Within MACE-MPA-0+D3(BJ) (machine-learned potential), tetragonal Sn₂SiGeO₈ [I4̄, no. 82] (remark: without LO-TO splitting) is found to have a highest zone-center phonon of 839 cm-1.
Within PBE+D3(BJ), hexagonal InGaS₂ [P6̄m2, no. 187] (at 1 GPa) is found to have a lowest optical phonon at the zone centre (negative if imaginary) of 25.32 cm⁻¹.
Within WC, h-scandium nitride [P6₃/mmc, no. 194] is found to have a formation energy of -1.94 eV/atom. In experiments on ScN (Fm-3m), the formation enthalpy is -284.5 kJ/mol (single crystal, 298 K).
Within LDA, monoclinic NbW₂Mo₃ [C2/m, no. 12] (+1.6% biaxial strain parallel to (001), zero out-of-plane strain) is found to have a density of states within about 0.2 eV of the Fermi level of 0.496 states/eV per atom and a mean in-plane stress, positive in tension of 10.01 GPa.
Within PBEsol, cubic CoFe [Pm3̄m, no. 221] is found to have a bulk modulus of 217 GPa. Experiment gives it a bulk modulus of 188 GPa (300 K).
hexagonal Pd₄GePb [P6̄m2, no. 187] was studied in PBE, where its density of states within about 0.2 eV of the Fermi level equals 0.514 states/eV per atom.
rhombohedral Al₄P₃As [R3m, no. 160] (shear strain of +1.5% between the [0001] and [112̄0] directions) was studied in r2SCAN (remark: doubtful), where its electron effective mass equals 0.33 m_e.
SnO2 [P3221] was studied in LDA+U, where its volume equals 14.0 Å³/atom. Experimentally, SnO2 (P42/mnm) has a volume of 11.92 Å³/atom (diffraction).
Within r2SCAN, cubic NiZr [Pm3̄m, no. 221] is found to have a density of states within about 0.2 eV of the Fermi level of 1.039 states/eV per atom and a mean Fermi velocity of 4.590 10⁵ m/s.
Within PBE, monoclinic LaYCo₄P₄ [C2/m, no. 12] ((001)-plane biaxial strain: +2%) is found to have a volume of 15.2 Å³/atom.
cubic AuInCr₄Te₈ [F4̄3m, no. 216] was studied in MACE-MPA-0 (machine-learned potential), where its bulk modulus equals 53 GPa.
trigonal In₂PAs [P3m1, no. 156] was studied in PET-OMat-S (machine-learned potential), where its bulk modulus equals 53 GPa.
Within CHGNet 0.3.0+D3(BJ) (machine-learned potential), monoclinic LiNbO₃ (lithium niobate) [C2/m, no. 12] (uniaxial strain ε = +1% along [010]) is found to have an energy relative to the unstrained cell of 0.346 meV/atom and a uniaxial stress, positive in tension of 0.866 GPa.
orthorhombic Ru₂AsS [Pmm2, no. 25] was studied in PBEsol (remark: doubtful: it includes the strain energy of another functional's geometry), where its formation energy equals -0.03 eV/atom.
Within r2SCAN, monoclinic Ba₃V₄O₉ [C2, no. 5] is found to have a magnetic moment of 0.50 μB/atom.
tetragonal copper mercury iodide (+2.4% biaxial strain parallel to (100), zero out-of-plane strain) was studied in r2SCAN, where its hole mass (harmonic mean over directions) equals 0.554 m_e and its mean in-plane stress, positive in tension equals 0.886 GPa.
Within AM05, orthorhombic CuMnCl₄ [Cmmm, no. 65] (remark: doubtful: it relaxed to a cell whose proportions differ from the given one's by over 8%) is found to have a density of states within about 0.2 eV of the Fermi level of 0.535 states/eV per atom, a spin polarisation near the Fermi level of 97.11 % and a largest spin moment on one atom of 4.022 μB.
An ultrathin sheet of FeSe (iron(II) selenide) (uniaxial ε = +1% along the shortest lattice translation) was studied in MACE-MPA-0 (machine-learned potential), where its lowest optical phonon at the zone centre (negative if imaginary) equals 105.3 cm⁻¹.
orthorhombic PdNi₃ [Cmmm, no. 65] (uniaxial strain ε = -1% along [001]) was studied in PW91, where its density of states within about 0.2 eV of the Fermi level equals 1.649 states/eV per atom, its spin polarisation near the Fermi level equals -79.57 % and its largest spin moment on one atom equals 0.771 μB.
GaAlPSb [Pmm2] was studied in PBE+D3, where its volume equals 24.8 Å³/atom.
Within r2SCAN, tetragonal Co₃Cu₃Cd₂N₂ [P4̄m2, no. 115] ((001)-plane biaxial strain: +0.8%) is found to have a density of states within about 0.2 eV of the Fermi level of 0.375 states/eV per atom, a spin polarisation near the Fermi level of -50.18 % and a largest spin moment on one atom of 1.225 μB.
Sr2HfSnO6 [I4/m] (+2% uniaxial strain along [110]) was studied in r2SCAN, where its volume equals 13.6 Å³/atom.
Within r²SCAN+rVV10, 1T-platinum ditelluride (remark: without LO-TO splitting) is found to have a highest zone-center phonon of 169 cm-1.
half-Heusler TaFeSb (uniaxial strain ε = -1.5% along [110]) was studied in GW (G₀W₀@PBE), where its theoretical band gap equals 0.51 eV. In the lab, unstrained TaFeSb (F-43m) shows a band gap of 0.53 eV (room-temperature FTIR reflectance).
α-germanium telluride (uniaxial strain ε = +1.5% along [112̄0]) was studied in PBEsol (remark: without LO-TO splitting), where its highest zone-center phonon equals 117 cm-1. As measured, unstrained GeTe (R3m) has a highest zone-centre phonon of 123 cm⁻¹ (Raman).
rhombohedral AlBAs₂ [R3m, no. 160] was studied in HSEsol, where its theoretical smallest direct gap equals 1.298 eV.
CoSi [P63/mmc] was studied in revPBE (remark: doubtful: it includes the strain energy of another functional's geometry), where its energy relative to the P213 structure equals 241.2 meV/atom.
Within PBEsol, Ti2TaNbO8 [Pnc2] is found to have a density of 6.340 g/cm³, a mean distance to the nearest neighbour of 1.975 Å, a lattice constant a of 4.925 Å, a lattice constant b of 4.549 Å, a lattice constant c of 11.63 Å and a mean distance from the Ti site to its 6 nearest neighbours of 1.996 Å.
Within HSE06, trigonal Ge₂VSbTe₅ [P3m1, no. 156] ((0001)-plane biaxial strain: +1.6%) is found to have a largest spin moment on one atom of 2.115 μB.
cubic MgZnSc₄O₈ [F4̄3m, no. 216] was studied in r2SCAN, where its lattice constant a equals 8.756 Å, its density equals 3.933 g/cm³, its mean distance to the nearest neighbour equals 2.051 Å, its shortest distance from Sc to its first shell of neighbours equals 2.112 Å and its longest distance from Sc to its first shell of neighbours equals 2.121 Å.
monoclinic Y₄AsO₄Cl [P2/m, no. 10] was studied in PBE, where its electron effective mass equals 0.70 m_e.
Ga [Cmce] (+1% biaxial strain in the (100) plane) was studied in PBEsol (remark: doubtful: the k-mesh, or the interpolation on it, may be too coarse; without LO-TO splitting), where its highest zone-center phonon equals 239 cm-1. Measurements on unstrained Ga (Cmce) find a highest zone-centre phonon of 246 cm⁻¹ (Raman scattering).